Computed values

Y2Cu3 (space group Cmcm) | r2SCAN meta-GGA | heat of formation -0.23 eV per atom
Sr2AlCrAsO3 (space group P4/nmm), (001) facet | learned potential, on a structure that it relaxed and DFT didn't | adsorption energy of CO predicted by a machine-learned interatomic potential on its own optimized structure, with no DFT optimization -0.38 eV
HfSiO4 (space group I4_1/amd) | SCAN | average volume per atom 10.7 Å^3/atom [experimental value: volume 10.73 Å³/atom (diffraction)]
beta-V2O5 (space group P2_1/m), Zr(V) | r²SCAN+rVV10, against HSE06's band edges | donor depth below E_c 2.03 eV | acceptor ionization energy ΔE_A from the valence band edge 0.97 eV | depth of the defect's deepest level from the nearer band edge 0.97 eV | defect luminescence band maximum 0.99 eV | classical capture barrier height in the configuration coordinate diagram 0.26 eV
AgTaO3 (space group R-3c) | HSE06 hybrid DFT | theoretical direct gap E_g^dir 3.51 eV
Sr5Nb5O17 (space group Pnnm) | r2SCAN meta-GGA | compression modulus 118 GPa
Sr2CuInO3S (space group P4/nmm) | r2SCAN meta-GGA | G 39 GPa | elastic modulus 103 GPa
Nb2Mn3Al (space group P6_3/mmc), no spin | r2SCAN meta-GGA | heat of formation -0.01 eV per atom
ZnGaAlO4 (space group Imma), Mn(Ga) | the study of a defect (r²SCAN, against HSE06's band edges) | energy of formation of the defect with the Fermi energy at the gap centre, in the growth limit that favours it -0.36 eV
HfMnNi6 (space group P6_3/mmc) | r2SCAN meta-GGA | heat of formation -0.27 eV per atom
Li2ZnSiS4 (space group Pna2_1) | r2SCAN meta-GGA | theoretical E_g 4.01 eV [experimental value: Li2ZnSiS4 (orthorhombic): band gap 3.9 eV]
Gd4Ni3Bi8 (space group P-4m2) | r2SCAN meta-GGA | elongation of the Wulff polyhedron 1 | flatness of the Wulff polyhedron 1.2 | average surface energy of the equilibrium crystal shape 0.69 J m-2 | energy of formation for a particle 5 nanometres in size -0.400 eV per atom | Wulff shape sphericity Ψ 0.93
Hf3GeO8 (space group I-42m), P(i) | the study of a defect (r²SCAN, against HSE06's band edges) | energy of formation of the defect with the Fermi energy at the gap centre, in the growth limit that favours it 6.31 eV | interstitial E_f at E_F = E_g/2 (elemental chemical potential) 4.39 eV
rutile SnO2 (space group P4_2/mnm) | HSE06+D3 | average volume per atom 11.8 Å^3/atom [experimental value: volume 11.92 Å³/atom (diffraction)]
Na2Cr2O7 (space group P-1) | HSE06 hybrid DFT | theoretical direct gap E_g^dir 4.13 eV
Cu2GaAlS4 (space group I-4), O(i) | the study of a defect (r²SCAN, against HSE06's band edges) | energy of formation of the defect with the Fermi energy at the gap centre, in the growth limit that favours it 2.63 eV | interstitial E_f at E_F = E_g/2 (elemental chemical potential) -0.73 eV
Y4Bi2O (space group I4/mmm) | r2SCAN meta-GGA | compression modulus 72 GPa
L12 Fe3Ga (space group Pm-3m) | r2SCAN meta-GGA | maximum atomic magnetic moment μ_max 2.60 Bohr magnetons | magnetization 1.76 T | spin polarization ratio at the Fermi energy (absolute value) 48 % | FM stabilisation energy against the most favourable competing order 155 meV per magnetic atom [experimental value: Fe3Ga (Fm-3m): ordered moment 1.7 μB (for Fe)]
Nb3Te2 (space group I4/mmm) | r2SCAN meta-GGA | compression modulus 50 GPa
BeSiP2 (space group I-42d) | the study of doping limits (r²SCAN, against HSE06's band edges) | E_F − E_V at the p-type doping limit 0.00 eV | n-type pinning energy below the CBM -0.364 eV
TiGe2 (space group Cmcm), (021) surface | r2SCAN meta-GGA | electron work function 4.69 eV
c-In2O3, Zn(In) | the study of a defect (r²SCAN, along one configuration coordinate) | defect luminescence FWHM at 300 K 0.53 eV | defect electron-phonon coupling strength (Huang-Rhys S) 11.7
Ni7Si3 (space group C2/m) | revTPSS | average volume per atom 10.5 Å^3/atom
BaErAl3SiO3N4 (space group P6_3mc) | the study of doping limits (r²SCAN+rVV10, against HSE06's band edges) | n-type pinning energy below the CBM 1.10 eV | E_F − E_V at the p-type doping limit 1.35 eV